Calculated properties

orthorhombic AuCu₂Sn (space group Cmcm), (001) face, 6.6 Å thin film by PBEsol => mean nearest-neighbour distance 2.678 Å, slab thickness d between the centres of the outermost atoms 4.833 Å, shortest interatomic contact 2.634 Å
tetragonal As₄CdGe₂Mg (space group I4̄) by PET-OMat-S (machine-learned potential) => transverse wave speed c_T in a polycrystalline solid 2.355 km/s, elastic-constant Debye temperature T_D 263.9 K
tetragonal CaISbSr (space group P4/mmm), (110) face, 9.9 Å thin film by PBEsol => surface energy 0.28 J m-2
chalcopyrite CuGaSe₂ (space group I4̄2d) by PBEsol => lattice parameter a 5.575 Å, cell parameter along the c axis 11.08 Å, density ρ 5.617 g/cm^3, mean nearest-neighbour distance 2.397 Å, shortest interatomic contact 2.384 Å; vs observed: a = 5.59, c = 10.974 Å (chalcopyrite), density 5.56 g/cm³ (chalcopyrite)
SnGe (space group F-43m) by LDA => calculated band gap 0.00 eV
face-centered cubic Au, point defect Ga_Au, with 12.5% gallium by r2SCAN (remark: doubtful: the k-mesh, or the interpolation on it, may be too coarse) => near-Fermi-level density of states (DOS, window half-width ≈ 0.4 eV) 0.290 states/eV per atom
trigonal Hg₃S₄Se₂Zn₃ (space group P3m1), point defect P_Se (next to 4 Hg), on 1 of 6 sublattice sites by LDA (remark: doubtful: it includes the strain energy of another functional's geometry) => ΔE_sub 1.00 eV
orthorhombic SiTi (space group Cmmm) by PBE => V/N 14.6 Å³ per atom
rhombohedral Se₃TeZn₄ (space group R3m) by PBEsol => calculated width of the largest electronic gap close to E_F 0.458 eV, calculated E_gap (HOMO-LUMO) 0.458 eV
wurtzite AsIn, (101̄0) face, 7.5 Å thin film by RPBE => CBM depth below vacuum 4.04 eV; vs observed: AsIn (F-43m): electron affinity 4.9 eV (300 K)
InGaAs2 (space group C2), (100) surface, 8.4 Å film by PBE => CBM depth below vacuum 4.00 eV
Cr3Si-type GeV₃, neutral point defect Va_Ge, calculated in a cell of 32 atoms by LDA (remark: doubtful: the average over energy may be far from the value at the Fermi level itself, and can even change the other way) => near-Fermi-level density of states (DOS, window half-width ≈ 0.4 eV) 1.290 states/eV per atom
monoclinic CrNaO₂ (space group C2/m), neutral point defect Cr_Na, calculated in a cell of 32 atoms by LDA (remark: doubtful: the moment doesn't fit the electron count, so bands are partly filled on this k-mesh) => net spin magnetic moment per cell 4.773 μ_B, max. atomic spin moment m_s 4.457 μ_B
WSeS (space group P-6m2), As substituting for S (site 1 of 2), 1 in 12 by PBE+D3(BJ) => lattice parameter a 3.222 Å, cell parameter along the c axis 24.82 Å, average distance from the impurity site to the 3 nearest atoms 2.537 Å, relative change in mean atomic volume 0.045 %
rhombohedral KO₃Ta (space group R3̄) by r2SCAN (remark: doubtful) => directionally averaged hole effective mass (harmonic mean) 2.175 m0
anhydrite (CaSO4) (space group Cmcm) by r2SCAN => lattice parameter a 6.998 Å, cell length b 6.209 Å, cell parameter along the c axis 7.009 Å, density ρ 2.969 g/cm^3, mean nearest-neighbour distance 1.621 Å, shortest interatomic contact 1.475 Å; vs observed: a = 6.998, b = 6.245, c = 7.006 Å (diffraction, on the paper's own axes), density 2.95 g/cm³ (anhydrite, given as specific gravity)